Q: What does r2SCAN+D3(BJ) give for Ga3AlPAs3 [P3m1]?
A: The electron effective mass is 0.16 m_e.

Q: What does BEEF-vdW give for Fe4CoGa5 [P4/mmm] ((001) in-plane biaxial strain of -1%)?
A: The magnetic moment is 0.23 μB/atom.

Task: estimate the r²SCAN result for NbCrTi4Si2C8 [Pm].
Answer: density 4.127 g/cm³, mean distance to the nearest neighbour 1.949 Å, lattice constant a 5.768 Å, lattice constant b 3.263 Å, lattice constant c 10.45 Å and β of the conventional cell 90.98 °

Task: estimate the HSE result for Ba2PdS [Fd-3m].
Answer: density 5.036 g/cm³, mean distance to the nearest neighbour 3.225 Å and lattice constant a 12.97 Å

Q: What does HSE give for KIrS2 [R-3m]?
A: The volume is 19.9 Å³/atom.

Q: What does r2SCAN+D3(BJ) give for CaAuAs [P-6m2] (uniaxially strained by +1.2% along [1-100])?
A: The density of states within about 0.2 eV of the Fermi level is 0.231 states/eV per atom and the mean Fermi velocity is 4.345 10⁵ m/s.

Q: What does r²SCAN give for Ba8Cu3Au3Zn2 [Fmm2] (Fmm2 order with 100% unlike pairs)?
A: The calculated band gap is 0.00 eV.

Task: estimate the r2SCAN+rVV10 result for MgTiFe4 [F-43m] (uniaxially strained by +1% along [111]) (remark: doubtful).
Answer: density of states within about 0.2 eV of the Fermi level 0.972 states/eV per atom, spin polarisation near the Fermi level -66.31 %, largest spin moment on one atom 2.514 μB, orbital moment of the most magnetic element 0.047 μB, energy relative to the unstrained cell 0.759 meV/atom and uniaxial stress, positive in tension 1.995 GPa

Task: estimate the MS1 result for NaNdSe2 [R-3m].
Answer: formation energy -1.82 eV/atom

Q: What does LDA give for Ni5GaP [P4/mmm] (+0.8% biaxial strain in the (100) plane)?
A: The volume is 10.9 Å³/atom.

Task: estimate the r²SCAN result for Li2HgSnS2Te2 [C2].
Answer: volume 27.6 Å³/atom

Task: estimate the r²SCAN result for MgAs2O6 [P-31m].
Answer: bulk modulus 156 GPa

Task: estimate the HSE result for Cu2ZnGeS4 (copper zinc germanium sulfide) [Ama2] (remark: doubtful: it includes the strain energy of another functional's geometry).
Answer: energy relative to the I-4 order 10.05 meV/atom

Task: estimate the AK13 result for MgHF [I41md].
Answer: calculated band gap 7.91 eV

Q: What does GFN1-xTB (tight binding) give for Ga4BPAs4 [Imm2] ((100) in-plane biaxial strain of +2%)?
A: The energy relative to the unstrained cell is 7.436 meV/atom and the mean in-plane stress, positive in tension is 2.714 GPa.

Task: estimate the HSEsol result for Fe2Co2Pd4As3P [Fmm2] (+3.6% shear strain between [010] and [001]).
Answer: calculated band gap 0.00 eV

Q: What does LDA give for ordered Hg0.75Zn0.25S0.5Se0.5 [P3m1] ([1-100] axis strained by +1%, remaining dimensions unchanged)?
A: The energy relative to the unstrained cell is 0.515 meV/atom and the uniaxial stress, positive in tension is 0.780 GPa.

Q: What does r²SCAN give for Ca3PdCu [P21/m]?
A: The formation energy is -0.35 eV/atom.

Task: estimate the r2SCAN+D3(BJ) result for AuSe2Br6 [P-1] (at 2 GPa).
Answer: change in volume -10.24 %

Q: What does LDA give for Mn2In [Cmcm] (remark: not the ground state)?
A: The magnetic moment is 1.85 μB/atom.

Task: estimate the r²SCAN result for LuNb2Al4 [I4/mmm].
Answer: lowest optical phonon at the zone centre (negative if imaginary) 100.7 cm⁻¹

Q: What does HSE give for Mn3FeCo4 [P4/mmm]?
A: The magnetic moment is 2.43 μB/atom.

Q: What does LDA give for Mn3Se4 [Fd-3m]?
A: The density of states within about 0.4 eV of the Fermi level is 0.577 states/eV per atom, the spin polarisation near the Fermi level is 52.04 % and the largest spin moment on one atom is 3.747 μB.

Q: What does HSE give for BeGa2Te4 [I-4]?
A: The calculated smallest direct gap is 1.895 eV and the hole mass (harmonic mean over directions) is 0.272 m_e.

Q: What does DD-r2SCANH give for Li3MoO3H3 [R3]?
A: The calculated smallest direct gap is 5.323 eV.

Task: estimate the HSE result for ordered Mg0.25Cd0.25Zn0.5Se0.5S0.5 [Cm].
Answer: formation energy -1.00 eV/atom

Q: What does r²SCAN give for Ta5CoRu5Pt [Imm2] (+2.25% shear strain between [010] and [001])?
A: The mean distance to the nearest neighbour is 2.614 Å, the shortest distance from Ru to its first shell of neighbours is 2.593 Å and the longest distance from Ru to its first shell of neighbours is 3.125 Å.

Task: estimate the GGA-PBEsol result for UAu2 [Cmmm] ((001) in-plane biaxial strain of +1%).
Answer: volume 19.7 Å³/atom
Experiment gives unstrained UAu2 (P-3m1) a volume of 20.30 Å³/atom (diffraction).

Task: estimate the r²SCAN result for SrCaBi6 [Cmmm] (Cmmm order).
Answer: density of states within about 0.4 eV of the Fermi level 0.477 states/eV per atom

Task: estimate the SevenNet-0 (machine-learned potential) result for D022 VPt3 [I4/mmm] (+2.4% biaxial strain in the (001) plane).
Answer: energy relative to the unstrained cell 9.963 meV/atom and mean in-plane stress, positive in tension 4.154 GPa

Q: What does PET-OMat-S+D3(BJ) (machine-learned potential) give for Pb4H6Cl10Si4 [P-1]?
A: The shear modulus (Hill average) is 4.54 GPa, the Young's modulus (Hill average) is 11.27 GPa and the Poisson's ratio (Hill average) is 0.242.

Q: What does r²SCAN give for Ca2Ir4ZnPb3 [P-4m2]?
A: The density is 11.86 g/cm³, the mean distance to the nearest neighbour is 2.787 Å, the lattice constant a is 4.271 Å, the lattice constant c is 11.80 Å and the mean distance from the Pb site to its first shell of neighbours is 2.677 Å.